At the SCAN level, Fe5Ge [P-3m1] (using the Fe5Sn cell parameters) shows a net moment of 2.23 μB per atom. At the MACE-MPA-0 (machine-learned potential) level, CoMn [Pm-3m] (+4.5% strain along [001], no Poisson relaxation) shows an energy relative to the unstrained cell of 18.20 meV/atom and a uniaxial stress, positive in tension of 10.32 GPa. According to PBEsol, NbCrSr2O6 [C2/m] (FM) has a lattice constant a of 9.593 Å, a lattice constant b of 5.535 Å, a lattice constant c of 5.557 Å, a density of 5.745 g/cm³, a mean distance to the nearest neighbour of 2.083 Å and a β of the conventional cell of 125.4 °. According to r2SCAN+rVV10, GeSb4S7 [P-3m1] has a hole mass (harmonic mean over directions) of 0.569 m_e. According to TM, RuRbS2 [C2/c] (3 GPa) (remark: doubtful: the average over energy may be far from the value at the Fermi level itself, and can even change the other way) has a density of states within about 0.2 eV of the Fermi level of 0.646 states/eV per atom. At the HSE06 level, GaAuSr2 [Amm2] shows a computed band gap of 0.00 eV. According to r2SCAN+D3(BJ)-ATM, C2N2O6S2 [C2/c] (6 GPa) has a volume of 10.6 Å³ per atom. At the PET-OMAD-S+D3(BJ) (machine-learned potential) level, C18H12N4 [P-1] (1.5 GPa) shows a volume of 9.2 Å³ per atom. Experiment gives C18H12N4 (P-1) at ambient pressure a volume of 11.19 Å³/atom (295 K, diffraction).